Simulation summary

At the DFT (r2SCAN) level, BeTe (space group F-43m) (-0.5% uniaxial strain along [001]) shows a volume of 22.6 Å³/atom.
At the vdW-DF3-opt1 level, CaAgSI (space group R-3m) shows a volume of 26.6 Å³/atom.
According to OFR2, SnTi₂Mg (space group P4/mmm) has a volume of 18.3 Å³/atom.
According to DFT (PBEsol), La2Ag3AuSi4 (space group C222) has a volume of 19.1 Å³/atom.
At the HISS level, AgLaAs (space group P6₃/mmc) shows a volume of 23.8 Å³/atom.
According to r2SCAN+D3(BJ), LiAlSe2 (space group P-3m1) has a volume of 18.4 Å³/atom.
At the optPBE-vdW level, Ir₂ZrSSe₅ (space group Cm) shows a volume of 22.6 Å³/atom.
According to r2SCAN+D3(BJ), Ga₃InTe₂S₂ (space group P3m1) has a volume of 26.9 Å³/atom.
According to hybrid DFT (HSE06), AgSr₂ (space group Pnnm) (external pressure of 4 GPa) has a volume of 37.4 Å³/atom.
At the MACE-MPA-0 (machine-learned potential) level, GaZnScCa (space group F4̄3m) shows a volume of 21.4 Å³/atom.
Measurements on TiBaO3 (P4mm) find a volume of 12.85 Å³/atom (diffraction). At the DFT (PBEsol) level, tetragonal TiBaO₃ shows a volume of 12.7 Å³/atom.
According to DFT (r2SCAN), CuNb (space group P6₃/mmc) has a volume of 16.3 Å³/atom.
According to DFT (PBEsol), Hg₂SiGeP₄ (space group I4̄) has a volume of 21.5 Å³/atom.
According to hybrid DFT (HSE06), SnSi2Ge3 (space group Cm) (+2% biaxial strain in the (001) plane) has a volume of 24.3 Å³/atom.
As measured, unstrained NiZr2 (I4/mcm) has a volume of 18.47 Å³/atom (diffraction). At the PET-OMat-S (machine-learned potential) level, C16 NiZr₂ (space group I4/mcm) (under uniaxial strain of +0.75% in the [110] direction) shows a volume of 18.5 Å³/atom.
According to OFR2, Mo₂Ti (space group Fd3̄m) has a volume of 16.6 Å³/atom.